DFT results

Zn4S3Te in Cm, at 4 GPa by DFT-PBE -> a 14.49 Å, lattice parameter b 3.908 Å, unit cell dimension c 6.734 Å, density 4.773 g/cm^3, average nearest-neighbour interatomic distance 2.358 Å, minimum first-shell distance around S 2.310 Å
AgIn in P4/mmm by DFT-PBE -> a 3.157 Å, unit cell dimension c 4.237 Å, density 8.757 g/cm^3, average nearest-neighbour interatomic distance 3.078 Å
ordered Sn₀.₇₅Si₀.₂₅ in P3m1, -1% biaxial strain in the (0001) plane by DFT-PBE -> (0001) out-of-plane strain 0.391 %
ordered Mg₀.₅Zn₀.₅Sc₂O₄ in F4̄3m by MACE-MPA-0 (machine-learned potential) -> lowest ω_opt(Γ) (< 0 if imaginary) 114.6 1/cm
In₃GaAl₂Sb₆ in P4̄m2 by DFT-PBEsol -> calculated minimum direct energy gap 0.191 eV
ordered Sn₀.₅Ge₀.₅Se₀.₅Te₀.₅ in Pm, at 1 GPa by rev-vdW-DF2 (remark: doubtful: the gap is so narrow that the bands may be crossed or inverted) -> calculated minimum direct energy gap 0.507 eV
ordered W₀.₅Mo₀.₅S₂ in P6̄m2 by PBE0 -> calculated energy gap 2.16 eV [measured: W0.5Mo0.5S2 (alloy, P63/mmc): band gap 1.4 eV (photoluminescence at ambient conditions)]
TiCo₂Al₂ in I4/mmm, +2% biaxial strain in the (001) plane by EAM (force field) -> cell volume per atom 14.4 Å³ per atom
MgSiN₂ in R3m, -1.5% biaxial strain in the (0001) plane by SCAN -> strain energy 7.503 meV per atom, mean biaxial stress (tension positive) -6.746 GPa
WMo5N6 in C2/m, +2% uniaxial strain along [010], other dimensions held by DFT-PBEsol -> density of electronic states g(E) within roughly 0.4 eV on either side of the Fermi level 0.474 states/eV per atom, strain energy 7.355 meV per atom, uniaxial stress (+ tensile, − compressive) 11.61 GPa
Ca₂ZrSnO₆ in P4/mmm by DFT-PBE -> lowest ω_opt(Γ) (< 0 if imaginary) -147.2 1/cm
MoGeSi in I4mm, -1.2% biaxial strain in the (110) plane by DFT-PBEsol -> (110) out-of-plane strain 0.427 %
RuW₂NbO₈ in Cmmm, +3% uniaxial strain along [001] by DFT-PBE (remark: doubtful) -> density of electronic states g(E) within roughly 0.4 eV on either side of the Fermi level 0.336 states/eV per atom
CsTlCoO2 in Cccm by DFT-r2SCAN -> calculated gap between occupied and unoccupied bands at the sampled k-points (may overestimate the band gap, reported as 0 below 0.1 eV) 0.00 eV
ZrPt₂Se₆ in P3̄m1, +1.2% biaxial strain in the (0001) plane by vdW-DF -> density of electronic states g(E) within roughly 0.2 eV on either side of the Fermi level 0.150 states/eV per atom
Mg₂SiO₄ in P3̄m1 by DFT-PBEsol -> cell volume per atom 10.5 Å³ per atom [measured: Mg2SiO4 (Pnma): volume 10.33 Å³/atom (298 K, diffraction)]
CoNi2GeSi2 in Pm, -1.5% biaxial strain in the (001) plane by DFT-PBEsol -> calculated energy gap 0.00 eV
ScTiN2 in Pmmn by PET-MAD-S 1.6 (machine-learned potential) -> lowest ω_opt(Γ) (< 0 if imaginary) 214.0 1/cm
PtPdSi₂ in P2₁/m, -0.5% uniaxial strain along [100] by DFT-PBE -> density of electronic states g(E) within roughly 0.2 eV on either side of the Fermi level 0.234 states/eV per atom
TaPdGe in P4/nmm by r²SCAN+rVV10 -> calculated energy gap 0.00 eV
rutile SnO₂, at 12 GPa by rigid-ion Morse (force field) -> lowest ω_opt(Γ) (< 0 if imaginary) 136.3 1/cm
Cd2SSe in Pmn21 by DFT (LDA) -> a 4.150 Å, lattice parameter b 7.201 Å, unit cell dimension c 6.773 Å, density 5.511 g/cm^3, average nearest-neighbour interatomic distance 2.514 Å, minimum first-shell distance around Se 2.581 Å
ordered GaP₀.₅As₀.₅ in Pmn2₁ by GW (G0W0@PBE) -> calculated energy gap 1.57 eV [measured: GaP0.5As0.5 (alloy, F-43m): band gap 2.05 eV]
SiC in P3m1 by DFT-PBE -> cell volume per atom 10.8 Å³ per atom [measured: SiC (R3m): volume 10.36 Å³/atom (diffraction)]